Simulation summary

[HISS] Cd2SeO [No. 115]: bulk modulus B_0 = 76 GPa
[GGA-PBEsol] LaPtGaN [No. 129]: near-Fermi-level density of states (DOS, window half-width ≈ 0.2 eV) = 0.320 states/eV per atom
[PBEsol+SOC] NpMn2Si2 [No. 123]: near-Fermi-level density of states (DOS, window half-width ≈ 0.4 eV) = 1.456 states/eV per atom, maximum atom-resolved spin moment = 2.774 Bohr magnetons, largest orbital moment magnitude on any atom = 3.092 Bohr magnetons
[GGA-PBEsol] HfMoSn2S8 [C2/m], +1.6% biaxial strain in the (001) plane, other dimensions held: near-Fermi-level density of states (DOS, window half-width ≈ 0.4 eV) = 0.461 states/eV per atom, elastic strain energy = 2.983 meV per atom, mean in-plane stress σ_∥ (positive = tensile) = 1.396 GPa
[r2SCAN+D3(BJ)] TiSOCl6 [No. 2]: hole effective mass (harmonic mean over directions) = 2.541 m_0
[r2SCAN+rVV10] WTiMo2Te8 [No. 44]: unit-cell parameter a = 3.580 Å, lattice parameter b = 28.07 Å, unit-cell edge length c = 6.242 Å, ρ = 7.648 g cm⁻³, mean nearest-neighbour (NN) spacing = 2.732 Å, minimum first-shell distance around Mo = 2.729 Å
[HSE] Ti2Sn [P63/mmc], +3% uniaxial strain along [11-20], other dimensions held: elastic strain energy = 11.47 meV per atom, uniaxial stress (tension positive) = 6.639 GPa
[GGA-PBEsol] silicon pyrophosphate [No. 176], +2% (0001) biaxial strain (remark: doubtful): hole effective mass (harmonic mean over directions) = 1.812 m_0
[rSCAN] Cs2NaCoC6N6 [No. 225] (remark: doubtful): effective mass of electrons = 6.63 m_0
[PET-OMat-S+D3(BJ) (machine-learned potential)] Mg2CdZnTe4 [No. 121]: volume = 32.2 Å3/atom
[HSE] chalcopyrite cadmium silicon arsenide [No. 122], uniaxially strained by +2% along [001]: calculated minimum direct band gap = 1.476 eV, hole effective mass (harmonic mean over directions) = 0.188 m_0, elastic strain energy = 1.537 meV per atom, uniaxial stress (tension positive) = 1.117 GPa; vs experiment: unstrained CdSiAs2 (I-42d): band gap = 1.55 eV
[r²SCAN] Sr3Hf2S7 [No. 139]: heat of formation = -2.07 eV per atom
[HSE] inverse Heusler Fe2CoSi (remark: doubtful): volume = 11.2 Å3/atom
[GGA-PBEsol] Ba2PbZr3O9 [No. 5], +3.6% biaxial strain in (100), no Poisson relaxation (remark: doubtful): hole effective mass (harmonic mean over directions) = 1.216 m_0
[HSE12] WRu2Ni [No. 123]: calculated band gap = 0.00 eV
[HISS] AgAl2S4 [No. 111], +0.5% (001) biaxial strain: volume = 22.1 Å3/atom